Simulation summary

r2SCAN+rVV10 run on (001) tetragonal CuIn3Sb2Te2 surface (P-4m2) finished: ionization potential = 5.41 eV
r2SCAN+rVV10 run on (10-11) trigonal calcium cadmium arsenide CaCd2As2 surface (P-3m1) finished: ionization potential = 4.13 eV
DFT (r2SCAN) run on (111) monoclinic mercury(II) molybdate surface (C2/c) finished: ionization potential = 7.69 eV
r2SCAN+rVV10 run on (0001) rhombohedral sodium actinium sulfide NaAcS2 surface (R-3m) finished: ionization potential = 4.32 eV
r2SCAN+rVV10 run on (110) orthorhombic HgCd2SeS2 surface (Cmc2_1) finished: ionization potential = 6.07 eV
r2SCAN+rVV10 run on (001) tetragonal Ba2Ca2As2O surface (I4/mmm) finished: ionization potential = 2.44 eV
r2SCAN+rVV10 run on (110) chalcopyrite cadmium tin arsenide surface (I-42d) finished: ionization potential = 5.18 eV
DFT (r2SCAN) run on (10-1) monoclinic SrCa(O2)2 surface (C2) finished: ionization potential = 4.72 eV
r2SCAN+rVV10 run on (100) pyrite-type MgSe2 surface finished: ionization potential = 5.68 eV
r2SCAN+rVV10 run on orthorhombic GeS (Pnma), (100) surface finished: ionization potential = 5.07 eV [observed: GeS (orthorhombic layered, Pnma): ionisation energy = 5.74 eV (XPS)]
DFT (r2SCAN) run on (110) orthorhombic potassium scandium fluoride KSc2F7 surface (Cmmm) finished: ionization potential = 9.03 eV
DFT (r2SCAN) run on Be2(BO3)F (R-3c), (0001) surface finished: ionization potential = 9.01 eV
DFT (r2SCAN) run on (310) monoclinic magnesium zirconium oxide MgZr2O5 surface (C2/c) finished: ionization potential = 6.68 eV
r2SCAN+rVV10 run on (110) hydrated lime-II surface finished: ionization potential = 5.12 eV
DFT (r2SCAN) run on HfSe2S (P21/m), (001) surface finished: ionization potential = 5.78 eV
DFT (r2SCAN) run on (001) tetragonal sodium zinc phosphide NaZnP surface (P4/nmm) finished: ionization potential = 2.40 eV
r2SCAN+rVV10 run on (001) gibbsite alumina trihydrate surface finished: ionization potential = 6.13 eV
DFT (r2SCAN) run on (112) orthorhombic potassium sulfocyanate surface finished: ionization potential = 5.62 eV
r2SCAN+rVV10 run on (010) orthorhombic AlAsSe3 surface (Cmc2_1) finished: ionization potential = 5.49 eV
DFT (r2SCAN) run on (100) silicon surface finished: ionization potential = 5.11 eV [observed: ionisation energy = 5.3 eV (diamond, single crystal, (100) face, clean 2x1 reconstructed surface)]
DFT (r2SCAN) run on (114) tetragonal zinc manganese sulfide Zn3MnS4 surface (P-4m2) finished: ionization potential = 6.10 eV
DFT (r2SCAN) run on (100) γ-magnesium orthogermanate surface finished: ionization potential = 7.69 eV
DFT (r2SCAN) run on (20-1) monoclinic silicon dioxide surface (C2/m) finished: ionization potential = 6.05 eV [observed: SiO2 (amorphous): ionisation energy = 9.4 eV]
r2SCAN+U run on (010) orthorhombic strontium nickel fluoride SrNiF4 surface (Cmc2_1) finished: ionization potential = 7.36 eV
DFT (r2SCAN) run on (102) tetragonal LaZnSbO surface (P4/nmm) finished: ionization potential = 3.46 eV
r2SCAN+rVV10 run on CuAlTe2 (I-42d), (110) surface finished: ionization potential = 5.19 eV
DFT (r2SCAN) run on AgAsO2 (C2), (001) surface finished: ionization potential = 5.24 eV
DFT (r2SCAN) run on (011) orthorhombic calcium yttrium beryllium oxide CaY2BeO5 surface (Pnma) finished: ionization potential = 5.52 eV
DFT (PBEsol) run on (21-30) wurtzite mercuric sulfide surface finished: ionization potential = 5.37 eV [observed: HgS (phase not stated): ionisation energy = 5.9 eV (photoelectric threshold)]
DFT (r2SCAN) run on (010) orthorhombic calcium pyrotantalate surface (Cmcm) finished: ionization potential = 5.86 eV
r2SCAN+rVV10 run on (100) tetragonal copper scandium selenide CuScSe2 surface (I-42d) finished: ionization potential = 5.59 eV
DFT (r2SCAN) run on (211) tetragonal calcium silver oxide CaAg2O4 surface (I4_1/a) finished: ionization potential = 5.37 eV